DFT results

Formula	Space group	Case	Theory	Formation energy [eV/atom]	experiment
trigonal Sc₁₅MnC₈	P3m1	-	r2SCAN meta-GGA	-0.52	-
monoclinic PtC₈S₄F₁₂	P2₁/c	-	r2SCAN+rVV10	-1.11	-
orthorhombic LiIrO₃	Pmma	without spin polarization	r2SCAN meta-GGA	-1.24	-
tetragonal Pr₃Si₆N₁₁	P4bm	-	r2SCAN+rVV10	-1.55	-
monoclinic NaCaTiTaO₆	Pc	-	r2SCAN meta-GGA	-3.16	-
AlTi₃N₂ MAX phase	-	-	r2SCAN meta-GGA	-1.51	-
triclinic Pb₁₅NbTe₂₄	P1	-	r2SCAN+rVV10	-0.29	-
orthorhombic Ba₃VO₆	Cmc2₁	-	r2SCAN+U	-2.80	-
orthorhombic SrAg₂	Imma	-	r2SCAN+rVV10	-0.26	-
orthorhombic Ni₂SiO₄	Pnma	-	r2SCAN+U+rVV10	-2.04	formation enthalpy = -1400 kJ/mol (298 K, thermochemical tables)
tetragonal NbMnPd₆	P4/mmm	-	r2SCAN meta-GGA	-0.45	-
hexagonal LaIr₅	P6/mmm	-	r2SCAN meta-GGA	-0.31	-